Simulation summary

Compound  Space group  Case  experiment  Functional  Remark  Result
TaNb3  Fm-3m  -  -  DFT-PBE  -  bulk modulus B 177 GPa
HfTiI8  C2  -  -  MACE-MPA-0+D3(BJ) (machine-learned potential)  without LO-TO splitting  ω_max(Γ) 248 cm-1
Sr3CdNb2O9  P-3m1  -  -  DFT-PBE  without LO-TO splitting  ω_max(Γ) 831 cm-1
InGaS2  P-6m2  -  -  PBE+D3(BJ)  -  average volume per atom 24 Å3/atom
WMoSe2Te2  P3m1  [11-20] axis strained uniaxially by +0.75%  -  rev-vdW-DF2  -  directionally averaged hole effective mass (harmonic mean) 1.123 m₀; E(ε) − E(0) 0.546 meV per atom; uniaxial stress σ (positive in tension) 1.061 GPa
Mn2Co  Fmmm  -  -  optB86b-vdW  -  average volume per atom 11 Å3/atom
Mg2ZnO3  P3m1  P3m1 ordered phase, 17% dissimilar pairs  -  HSE06@PBE  -  calculated electronic band gap 3.7 eV
Zn2InGaO5  P63/mmc  (0001) biaxial strain, ε = +3%  -  PET-OMat-S (machine-learned potential)  -  E(ε) − E(0) 14.85 meV per atom; average in-plane stress (tensile positive) 6.109 GPa
brownmillerite Sr2In2O5  -  -  -  SevenNet-l3i5 (machine-learned potential)  -  E_form -2.1 eV/atom
Hf3VO8  C2/m  +1% uniaxial strain along [010]  -  DFT-PBEsol  -  net spin moment 0.1 μB per atom
Th3Si2  P4/mbm  (100) biaxial strain, ε = -2%  unstrained Th3Si2 (P4/mbm): volume = 25.50 Å³/atom (diffraction)  DFT-r2SCAN  -  average volume per atom 25 Å3/atom
YGaAl2O6  R32  R32 ordered phase, 0% dissimilar pairs  -  MACE-MPA-0 (machine-learned potential)  -  E_form -2.9 eV/atom
Li2AuZnCd4  R3m  -  -  DFT-PBEsol  -  E_form -0.2 eV/atom
MgZn3Te4  Amm2  (001) biaxial strain, ε = +0.75%  -  DFT-r2SCAN  -  d_max from Zn to its first coordination shell 2.693 Å; out-of-plane strain ε⊥ for the (001) orientation -0.871 %
wurtzite HgTe  P63mc  -  -  DFT-r2SCAN  -  softest optical mode frequency at q = 0 (negative if unstable) 17.06 cm-1
delafossite ScCuO2  R-3m  [0001] axis strained uniaxially by +2.4%  -  DFT-PBE  doubtful  uniaxial stress σ (positive in tension) 7.275 GPa